| Crystal | Symmetry | Case | measured | Method | Result |
|---|---|---|---|---|---|
| In4Al2NAs5 | P3m1 | - | - | DFT (r2SCAN) | unit-cell edge length a 4.087 Å; unit cell dimension c 20.09 Å; volumetric mass density 5.154 g/cm3; mean nearest-neighbor separation 2.409 Å; shortest Al–neighbor distance in the first coordination shell 1.859 Å; maximum first-shell bond length around aluminum 2.483 Å |
| WTiS₂Se₂ | P6̄m2, no. 187 | -2.4% equibiaxial strain in (0001) | - | r²SCAN+D3(BJ) | unit-cell edge length a 3.236 Å; unit cell dimension c 12.60 Å; volumetric mass density 6.594 g/cm3; mean nearest-neighbor separation 2.463 Å; shortest Ti–neighbor distance in the first coordination shell 2.407 Å; maximum first-shell bond length around titanium 2.407 Å |
| HfGeO₄ | Cmmm, no. 65 | - | - | hybrid DFT (HSE06) | unit-cell edge length a 6.473 Å; lattice constant b 6.615 Å; unit cell dimension c 3.040 Å; volumetric mass density 8.041 g/cm3; mean nearest-neighbor separation 1.928 Å; shortest O–neighbor distance in the first coordination shell 1.878 Å |
| C40 TiSi₂ | - | - | TiSi2 (P6422): a = 4.69, c = 6.49 Å (film, Bragg-Brentano X-ray diffraction); TiSi2 (orthorhombic, pseudo-tetragonal): density 3.85 g/cm³ (X-ray density) | DFT (r2SCAN) | unit-cell edge length a 4.705 Å; unit cell dimension c 6.561 Å; volumetric mass density 4.120 g/cm3; mean nearest-neighbor separation 2.564 Å; shortest Si–neighbor distance in the first coordination shell 2.553 Å; maximum first-shell bond length around silicon 2.759 Å |
| TaNb₃As₂P₂ | Cm, no. 8 | - | - | DFT (r2SCAN) | unit-cell edge length a 12.07 Å; lattice constant b 3.392 Å; unit cell dimension c 6.800 Å; volumetric mass density 8.345 g/cm3; mean nearest-neighbor separation 2.554 Å; lattice angle β of the conventional cell 106.2 degrees |
| Zr₆RuGa₂ | P6̄2m, no. 189 | - | - | DFT (r2SCAN) | unit-cell edge length a 7.896 Å; unit cell dimension c 3.381 Å; volumetric mass density 7.167 g/cm3; mean nearest-neighbor separation 2.809 Å |
| Ta₄VMn₅ | P4/mmm, no. 123 | - | - | DFT (r2SCAN) | unit-cell edge length a 3.012 Å; unit cell dimension c 15.04 Å; volumetric mass density 12.77 g/cm3; mean nearest-neighbor separation 2.600 Å |
| Hf₃VCo₄ | P4/mmm, no. 123 | -1% equibiaxial strain in (001) | - | DFT (PBEsol) | unit-cell edge length a 3.039 Å; unit cell dimension c 12.32 Å; volumetric mass density 12.00 g/cm3; mean nearest-neighbor separation 2.618 Å; shortest V–neighbor distance in the first coordination shell 2.514 Å; maximum first-shell bond length around vanadium 2.514 Å |
| Ta₂W₃Ni | C2, no. 5 | under an applied pressure of 8 GPa | - | DFT (PBEsol) | unit-cell edge length a 5.149 Å; lattice constant b 8.260 Å; unit cell dimension c 4.806 Å; volumetric mass density 17.59 g/cm3; mean nearest-neighbor separation 2.640 Å |
| SiSe2 | I-42d | - | SiSe2 (phase not stated): density 3.665 g/cm³ | rev-vdW-DF2 | unit-cell edge length a 5.743 Å; unit cell dimension c 9.297 Å; volumetric mass density 4.030 g/cm3; mean nearest-neighbor separation 2.310 Å; minimum nearest-neighbour distance for Si 2.310 Å |
| Ag2FeSnS4 | Fmm2 | - | Ag2FeSnS4 (hocartite, tetragonal, I-42m): density 4.77 g/cm³ | DFT (PBEsol) | unit-cell edge length a 7.759 Å; lattice constant b 7.760 Å; unit cell dimension c 11.59 Å; volumetric mass density 4.936 g/cm3; mean nearest-neighbor separation 2.336 Å |
| Rh₂Pd₂SbAs | P4mm, no. 99 | [110] axis strained uniaxially by -2% | - | DFT (r2SCAN) | unit-cell edge length a 3.917 Å; unit cell dimension c 6.433 Å; volumetric mass density 10.36 g/cm3; mean nearest-neighbor separation 2.475 Å; shortest Pd–neighbor distance in the first coordination shell 2.456 Å; maximum first-shell bond length around palladium 2.920 Å |
| cubic Heusler Mn₃Ga | - | under an applied pressure of 3 GPa | Mn3Ga (D0_3, Fm-3m): a = 5.91 Å (cubic, out-of-plane parameter, film on V (001)); Mn3Ga (tetragonal, I4/mmm) at ambient pressure: density 7184 kg/m³, or 7.184 g/cm³ (300 K, from X-ray cell) | DFT (PBEsol) | unit-cell edge length a 5.693 Å; volumetric mass density 8.441 g/cm3; mean nearest-neighbor separation 2.465 Å; shortest Ga–neighbor distance in the first coordination shell 2.465 Å; maximum first-shell bond length around gallium 2.465 Å; volume strain εV -1.624 % |
| ordered Cd₀.₅Hg₀.₅S | Pna2₁, no. 33 | - | - | hybrid DFT (HSE06) | unit-cell edge length a 7.241 Å; lattice constant b 8.354 Å; unit cell dimension c 6.808 Å; volumetric mass density 6.083 g/cm3; mean nearest-neighbor separation 2.550 Å; shortest Hg–neighbor distance in the first coordination shell 2.561 Å |
| CrHfF₆ | I4/mmm, no. 139 | nonmagnetic calculation | - | DFT (r2SCAN) | unit-cell edge length a 5.626 Å; unit cell dimension c 7.956 Å; volumetric mass density 4.543 g/cm3; mean nearest-neighbor separation 1.986 Å |
| inverse perovskite Sc₃InN | - | under an applied pressure of 3 GPa | Sc3InN (cubic, Pm-3m) at ambient pressure: a = 4.448 Å | DFT (r2SCAN) | unit-cell edge length a 4.426 Å; volumetric mass density 5.050 g/cm3; mean nearest-neighbor separation 2.396 Å; shortest Sc–neighbor distance in the first coordination shell 2.213 Å; maximum first-shell bond length around scandium 2.213 Å; volume strain εV -2.490 % |
| MgCd₄S₄Te | R3m, no. 160 | [0001] axis strained uniaxially by +1.2% | - | hybrid DFT (HSE06) | unit-cell edge length a 4.212 Å; unit cell dimension c 52.35 Å; volumetric mass density 4.520 g/cm3; mean nearest-neighbor separation 2.556 Å; shortest Cd–neighbor distance in the first coordination shell 2.540 Å; maximum first-shell bond length around cadmium 2.843 Å |
| hexagonal-diamond Ge | P6₃/mmc, no. 194 | - | Ge (P63/mmc): a = 3.986, c = 6.577 Å (nanostructure, synchrotron X-ray diffraction); Ge (α, Fd-3m): density 5.32 g/cm³ | DFT (r2SCAN) | unit-cell edge length a 3.995 Å; unit cell dimension c 6.597 Å; volumetric mass density 5.290 g/cm3; mean nearest-neighbor separation 2.452 Å; shortest Ge–neighbor distance in the first coordination shell 2.452 Å; maximum first-shell bond length around germanium 2.468 Å |
| ScTaO₄ | Cmmm, no. 65 | [010] axis strained uniaxially by +2% | - | DFT (PBEsol) | unit-cell edge length a 6.663 Å; lattice constant b 6.989 Å; unit cell dimension c 3.096 Å; volumetric mass density 6.677 g/cm3; mean nearest-neighbor separation 1.999 Å; shortest Sc–neighbor distance in the first coordination shell 2.067 Å |
| W₂Si | P3̄1m, no. 162 | +1% equibiaxial strain in (0001) | - | DFT (r2SCAN) | unit-cell edge length a 5.899 Å; unit cell dimension c 5.327 Å; volumetric mass density 12.28 g/cm3; mean nearest-neighbor separation 2.437 Å; shortest W–neighbor distance in the first coordination shell 2.417 Å; maximum first-shell bond length around tungsten 2.487 Å |
| In₂AgSb | Amm2, no. 38 | - | - | DFT (PBEsol) | unit-cell edge length a 4.558 Å; lattice constant b 5.357 Å; unit cell dimension c 8.957 Å; volumetric mass density 6.975 g/cm3; mean nearest-neighbor separation 2.785 Å |
| β-Al2TiO5 | Cmcm | - | a = 3.593, b = 9.431, c = 9.637 Å (orthorhombic pseudobrookite type, powder, 300 K, Cmcm setting, time-of-flight neutron diffraction, on the paper's own axes), density 3770 kg/m³ (tialite) | DFT (PBEsol) | unit-cell edge length a 3.604 Å; lattice constant b 9.360 Å; unit cell dimension c 9.641 Å; volumetric mass density 3.713 g/cm3; mean nearest-neighbor separation 1.853 Å |
| BaSr₃Cd₄Bi₄S₂ | Amm2, no. 38 | under an applied pressure of 3 GPa | - | DFT (r2SCAN) | unit-cell edge length a 7.064 Å; lattice constant b 7.067 Å; unit cell dimension c 16.92 Å; volumetric mass density 6.879 g/cm3; mean nearest-neighbor separation 2.835 Å; shortest Sr–neighbor distance in the first coordination shell 2.804 Å |
| RbKNb₂O₆ | Amm2, no. 38 | - | - | hybrid DFT (HSE06) | unit-cell edge length a 7.900 Å; lattice constant b 5.794 Å; unit cell dimension c 5.835 Å; volumetric mass density 5.053 g/cm3; mean nearest-neighbor separation 2.057 Å |
| Mg₂V₂O₇ | P1̄, no. 2 | - | a = 4.928, b = 5.416, c = 10.67 Å (powder X-ray diffraction, on the paper's own axes), density 3.26 g/cm³ (triclinic, calculated from unit cell, X-ray) | hybrid DFT (HSE06) | unit-cell edge length a 4.914 Å; lattice constant b 5.426 Å; unit cell dimension c 10.67 Å; volumetric mass density 3.260 g/cm3; mean nearest-neighbor separation 1.744 Å; shortest V–neighbor distance in the first coordination shell 1.615 Å |
| Nb₃B₄ | Immm, no. 71 | - | a = 3.137, b = 3.305, c = 14.82 Å (diffraction, on the paper's own axes), density 7.3 g/cm³ | DFT (r2SCAN) | unit-cell edge length a 3.145 Å; lattice constant b 3.302 Å; unit cell dimension c 14.10 Å; volumetric mass density 7.304 g/cm3; mean nearest-neighbor separation 2.071 Å |
| NOBrF₄ | I4cm, no. 108 | under an applied pressure of 1 GPa | - | HSE06+D3 | unit-cell edge length a 6.134 Å; unit cell dimension c 10.73 Å; volumetric mass density 3.059 g/cm3; mean nearest-neighbor separation 1.655 Å; mean distance between the bromine site and the 4 closest atoms 1.894 Å |
| PdCu2Al3 | P4/mmm | +1.6% biaxial strain in the (001) plane | - | DFT (r2SCAN) | unit-cell edge length a 3.099 Å; unit cell dimension c 8.476 Å; volumetric mass density 6.417 g/cm3; mean nearest-neighbor separation 2.599 Å; shortest Al–neighbor distance in the first coordination shell 2.580 Å; maximum first-shell bond length around aluminum 3.099 Å |
| NbMo6 | R-3m | +1.2% biaxial strain in the (0001) plane | - | DFT (r2SCAN) | unit-cell edge length a 4.541 Å; unit cell dimension c 19.01 Å; volumetric mass density 9.812 g/cm3; mean nearest-neighbor separation 2.692 Å; shortest Nb–neighbor distance in the first coordination shell 2.739 Å; maximum first-shell bond length around niobium 2.781 Å |
| CuInSe2 | R-3m | -1.5% biaxial strain in the (0001) plane | unstrained CuInSe2 (I-42d): density 5.75 g/cm³ | DFT (r2SCAN) | unit-cell edge length a 3.812 Å; unit cell dimension c 18.98 Å; volumetric mass density 7.015 g/cm3; mean nearest-neighbor separation 2.674 Å; shortest In–neighbor distance in the first coordination shell 2.788 Å; maximum first-shell bond length around indium 2.788 Å |
| Rh₃Ru₅ | P2/m, no. 10 | - | - | DFT (r2SCAN) | unit-cell edge length a 4.655 Å; lattice constant b 2.676 Å; unit cell dimension c 8.897 Å; volumetric mass density 12.39 g/cm3; mean nearest-neighbor separation 2.670 Å; lattice angle β of the conventional cell 100.1 degrees |
| β-Zn₂V₂O₇ | - | -4.5% equibiaxial strain in (001) | - | hybrid DFT (HSE06) | unit-cell edge length a 6.618 Å; lattice constant b 8.032 Å; unit cell dimension c 5.098 Å; volumetric mass density 4.363 g/cm3; mean nearest-neighbor separation 1.748 Å; shortest Zn–neighbor distance in the first coordination shell 1.987 Å |